Computed values

- CaMgSi2N4 (I-4): HSE06 calculated minimum direct energy gap 5.314 eV
- Mg3Au2Zn (Cmmm): PET-OMat-S (machine-learned potential) atomic volume 18.0 Å³/atom
- RbYS$_2$ (P6$_3$/mmc, hexagonal): SCAN atomic volume 27.2 Å³/atom; vs experiment: RbYS2 (R-3m): volume = 26.95 Å³/atom (302 K, diffraction)
- BeCdO$_2$ (I$\bar{4}$2d, tetragonal), at 3 GPa: SOGGA atomic volume 10.1 Å³/atom
- WMo2STe2Se3 (Cm): HSE06 calculated band gap E$_g$ 1.36 eV
- CoPt$_8$ (I4/mmm, tetragonal): LDA net magnetic moment μ 0.42 Bohr magnetons per atom
- CaIrP (P$\bar{6}$m2, hexagonal): LDA E$_f$ -0.94 eV per atom
- LiNaGeF6 (P312): PET-MAD-S 1.6 (machine-learned potential) E$_f$ -2.97 eV per atom